Simulation summary

formula	symmetry	method	Slack-model lattice thermal conductivity κL at 300 K [W/m-K]	measured
LiOH·2H2O	#1	Slack's formula on r²SCAN+rVV10's elastic constants	1.6	-
CaAl2Si2-type BaCd2As2	#164	Slack's formula on r²SCAN+rVV10's elastic constants	6.6	thermal conductivity = 2.83 W/(m K) (polycrystal, 295 K, laser flash)